compound; symmetry; system; expt.; functional; atomic volume [Å³/atom]
TbCo4P2; P42/mnm; -; -; DFT-PBE; 12.7
Bi2I2MnP2; R-3m; -1% isotropic strain within the (0001) plane; -; rev-vdW-DF2; 27.3
Mg2Ni3P; R-3m; -; -; DFT-PBE; 13.0
open-framework Si (Si24); Cmcm; -; Si (Fd-3m): volume = 20.02 Å³/atom (300 K, diffraction); MACE-MPA-0 (machine-learned potential); 21.7
HfZrCoP; P21/m; -; -; MACE-MPA-0 (machine-learned potential); 16.3
L21 GeNi2Zn; -; -; -; RPBE; 12.8
ordered HgSe0.5Te0.5; P-4m2; -; -; PET-OMat-S+D3(BJ) (machine-learned potential); 32.3
B2 CuZr; -; -; -; DFT-PBE; 17.5